Computed values

Nb₂Pd₉Sb [P4/mmm, no. 123] by DFT (r2SCAN) => lattice parameter a 3.957 Å, lattice parameter c 12.04 Å
TiV₂Ir [Ama2, no. 40] by r2SCAN+SOC => computed band gap 0.00 eV
MgY₄Ag₅ [P4/mmm, no. 123] by DFT (PBEsol) => electronic density of states near the Fermi level (within about 0.4 eV) 0.750 states/eV per atom
SrZnO₂ [P3₁21, no. 152], neutral interstitial Zn (Znᵢ), supercell of 36 atoms by hybrid DFT (HSE06) => computed largest gap near E_F 2.660 eV, computed occupied-unoccupied gap 2.660 eV; vs measured: SrZnO2 (Pnma): band gap 3.95 eV (nanostructure, optical absorption edge)
YSc3Zn8 [P3m1], neutral Zn vacancy (site 2 of 4), 36-atom cell by DFT (PBEsol) => electronic density of states near the Fermi level (within about 0.4 eV) 0.827 states/eV per atom
AgRh3Ni3Pt2 [Cm] by PET-OMat-S (machine-learned potential) => atomic volume 13.9 Å3/atom
Ti2TaSn [P42/mmc], neutral Ta vacancy, 32-atom cell, from the pure elements by vdW-DF2 (remark: doubtful: it includes the strain energy of another functional's geometry) => E_form 0.17 eV
TiCuAl₄ [I4/mmm, no. 139], substitutional Ge impurity at the Al site (Ge_Al), 25% Ge doping by vdW-DF-cx => electronic density of states near the Fermi level (within about 0.4 eV) 0.508 states/eV per atom
Ti4Fe2Ir4Pd2Zn3Ga [Fmm2] by DFT (PBEsol) => atomic volume 13.5 Å3/atom
CuI, sheet by DFT-LDA => conduction band minimum below the vacuum level 3.01 eV
Ti₄Ta₃VN₄ [I4mm, no. 107] by SevenNet-0 (machine-learned potential) => Hill shear modulus 79.54 GPa, Young's modulus E in the Hill approximation 215.0 GPa, frequency of the highest optical mode at Γ in the computed cell 492.4 cm⁻¹, Poisson's ratio ν_H in the Hill approximation 0.351, longitudinal sound speed in the polycrystalline material 6.172 km s⁻¹, transverse wave speed c_T in a polycrystalline solid 2.955 km s⁻¹
TiAl₅ [Cmmm, no. 65], neutral Ti monovacancy (V_Ti), supercell of 36 atoms by DFT (r2SCAN) => electronic density of states near the Fermi level (within about 0.4 eV) 0.478 states/eV per atom
PdSnSe₄ [P2/m, no. 10], nanosheet, 1-layer-thick film by r2SCAN+D3(BJ) => conduction band minimum below the vacuum level 5.21 eV
Ba3CaGe2O8 [P-3m1], H substituting for O (2-fold site), 1 in 16 by DFT (PBEsol) => substitution energy E_sub 5.39 eV
GdIrIn [P31m, no. 157], substitutional Pt impurity at the Ir site (Pt_Ir) (next to 6 Gd and 3 In), substituted fraction x = 1/9 by hybrid DFT (HSE06) => substitution energy E_sub -1.10 eV
GaAl6BN8 [F-43m], neutral Li interstitial, 32-atom cell by DFT (PBEsol) (remark: doubtful) => total spin magnetic moment of the cell 0.109 μB, highest spin moment of any atom 0.020 μB